{"formula": "tetragonal YSF", "lab value": "YSF (P63/mmc): volume 19.75 Å³/atom (diffraction)", "xc": "r2SCAN+rVV10", "volume [Å³/atom]": 16.1}
{"formula": "vertical PtS2/HfNCl heterostructure of monolayers", "xc": "r2SCAN+rVV10 with HSE06 band edges", "remark": "this method failed a lab check: barrier for holes", "hole barrier from the lower sheet into the upper [eV]": -0.575}
{"formula": "Au(111)/ThS2(001)", "xc": "r2SCAN+rVV10", "remark": "this method failed a lab check: work of separation", "work of separation [J/m²]": 1.06}
{"formula": "MoSi2 on Si(111), with segregated Sb", "xc": "DFT (r2SCAN)", "interface energy [J/m²]": 1.73}
{"formula": "vertical PtTe2/MgAl2S4 heterostructure of monolayers", "xc": "r2SCAN+rVV10 with HSE06 band edges", "remark": "this method failed a lab check: barrier for holes", "hole barrier from the lower sheet into the upper [eV]": -1.48}
{"formula": "NiSb2(101)/NbC(100)", "xc": "r2SCAN+rVV10", "work of separation [J/m²]": 1.09, "shortest distance across [Å]": 2.42, "contact potential [eV]": 0.982}
{"formula": "CoAl(110)/ZrO2(210) (polar orthorhombic hafnia type) interface", "xc": "r2SCAN+rVV10", "remark": "this method failed a lab check: a work of adhesion's change between two substrates", "work of separation [J/m²]": 1.35, "work of adhesion (at most twice the metal's surface energy) [J/m²]": 1.35, "contact angle [degrees]": 120}
{"formula": "MoSi2(001)/trigonal GeO2(01-11), lattice match 2", "xc": "r2SCAN+rVV10", "shortest distance across [Å]": 1.63}
{"formula": "Cu(100)/Ca3Ti2O7(100), lattice match 2", "xc": "r2SCAN+rVV10", "shortest distance across [Å]": 2.08, "interface dipole [eV]": 2.66}
{"formula": "Nd2ScSi2", "sg": "P4/mbm", "case": "(210) surface", "xc": "DFT (r2SCAN)", "surface energy [J/m2]": 1.33}
{"formula": "TiC(100)/GaSb(100)", "xc": "r2SCAN+rVV10", "remark": "this method failed a lab check: work of separation", "work of separation [J/m²]": 1.09}
{"formula": "TmIn3(110)/bcc W(110)", "xc": "r2SCAN+rVV10", "work of separation [J/m²]": 3.02, "shortest distance across [Å]": 2.77, "contact potential [eV]": -0.918}
{"formula": "AlSb(001)–Be interface", "xc": "r2SCAN with HSE06 band edges", "remark": "this method failed a lab check: a barrier's change between two contacts on one III–V crystal; this method failed a lab check: a barrier's change between two nitrides or other such compounds on Si or Ge", "electron barrier [eV]": 0.990, "hole barrier [eV]": 0.581}
{"formula": "In0.625Al0.1875Ga0.1875As/InAlAs (In fraction 0.625) interface, (001) orientation, at the in-plane lattice constant of InP", "xc": "HSE06 + SOC", "electron barrier from the first layer into the second [eV]": 0.218, "hole barrier from the first layer into the second [eV]": 0.0748, "theoretical first layer's gap [eV]": 0.856, "theoretical second layer's gap [eV]": 1.15}
{"formula": "Ag2O3(010)/AlP(100) interface", "xc": "r2SCAN+rVV10 with HSE06 band edges", "valence offset (film less substrate) [eV]": -0.811, "conduction offset (film less substrate) [eV]": -1.38}
{"formula": "MnPt(001)/Bi2TeO5(100)", "xc": "r2SCAN+rVV10", "shortest distance across [Å]": 2.00, "interface dipole [eV]": -0.108}
{"formula": "R-3m RbNdSe2(0001) on P63/mmc WSe2(0001)", "xc": "r2SCAN+rVV10 with HSE06 band edges", "remark": "4f levels left out", "valence offset (film less substrate) [eV]": 1.10, "conduction offset (film less substrate) [eV]": 2.19}
{"formula": "BeRu on amorphous ZrO2", "xc": "r2SCAN with HSE06 band edges", "remark": "a learned potential made the glass; doubtful", "hole barrier [eV]": 3.74}
{"formula": "Ta(110)/ZrO2(100) (polar orthorhombic hafnia type) interface", "xc": "r2SCAN+rVV10", "spacing [Å]": 1.35}
{"formula": "Ta2O5(110)/Si(100) interface", "lab value": "the interface of Si with Ta2O5: valence band offset 3.25 eV (Si's edge is the higher, film, XPS), conduction band offset 0.45 eV (Ta2O5's edge is the higher, 2.8 nm film, photoelectron spectroscopy)", "xc": "r2SCAN+rVV10 with HSE06 band edges", "valence offset (film less substrate) [eV]": -3.24, "conduction offset (film less substrate) [eV]": 0.335}
{"formula": "TaS2(0001)/ZrN(100)", "xc": "r2SCAN+rVV10", "work of separation [J/m²]": 2.02, "shortest distance across [Å]": 2.63, "contact potential [eV]": 3.94}
{"formula": "TaC(100)/ScTaO4(010) interface", "xc": "r2SCAN+rVV10 with HSE06 band edges", "remark": "this method failed a lab check: a barrier's change between two metals on one substrate", "electron barrier [eV]": 0.818, "hole barrier [eV]": 4.97}
{"formula": "rhombohedral Al2O3(0001)/SrCaSi(001) interface", "xc": "r2SCAN+rVV10 with HSE06 band edges", "valence offset (film less substrate) [eV]": -5.96, "conduction offset (film less substrate) [eV]": 1.40}
{"formula": "amorphous SiO2/HfO2 interface modified by an oxide layer of 75 at.% Mg and 25 at.% Ga on a cation basis", "xc": "DFT (r2SCAN)", "remark": "a learned potential made the glass", "threshold shift [V]": -0.257, "added thickness [Å]": 1.63, "energy per cation from its crystalline oxide [eV]": 0.085}
{"formula": "(11-1)-oriented Ti5N2 surface", "sg": "#15", "xc": "DFT (r2SCAN)", "surface energy [J/m2]": 2.40}
{"formula": "monoclinic Sc2O3", "lab value": "Sc2O3 (Ia-3): shear modulus 90.52 GPa (sonic resonance), Young's modulus 241.24 GPa (ceramic, transparent, low porosity)", "xc": "DFT (r2SCAN)", "shear modulus [GPa]": 85, "Young's modulus [GPa]": 221}
{"formula": "Ta(100)/AgCd2GaS4(100)", "xc": "r2SCAN+rVV10", "remark": "this method failed a lab check: work of separation", "work of separation [J/m²]": 3.11}
{"formula": "GaSb/InGaAs (In fraction 0.9375) interface, (001) orientation, at the in-plane lattice constant of GaSb", "xc": "HSE06 + SOC", "electron barrier from the first layer into the second [eV]": -0.892, "hole barrier from the first layer into the second [eV]": 0.544, "theoretical first layer's gap [eV]": 0.589, "theoretical second layer's gap [eV]": 0.241}
{"formula": "KTaO3/NaTaO3 interface, (001) orientation, at the in-plane lattice constant of K0.5Ag0.5TaO3", "xc": "a dielectric-dependent hybrid + SOC", "hole barrier from the first layer into the second [eV]": -0.00474, "theoretical first layer's gap [eV]": 3.81, "theoretical second layer's gap [eV]": 4.17}
{"formula": "TaO2(100)/Al4C3(0001)", "xc": "r2SCAN+rVV10", "remark": "this method failed a lab check: work of separation", "work of separation [J/m²]": 1.07}
{"formula": "HfC(100)/WSe2(0001)", "xc": "r2SCAN+rVV10", "remark": "this method failed a lab check: work of separation", "work of separation [J/m²]": 0.525}
{"formula": "Zn(0001) on Y2SiO5(001) (X2 oxyorthosilicate structure)", "xc": "r2SCAN+rVV10", "remark": "this method failed a lab check: a work of adhesion's change between two substrates", "work of separation [J/m²]": 0.840, "work of adhesion (at most twice the metal's surface energy) [J/m²]": 0.836, "contact angle [degrees]": 63.4}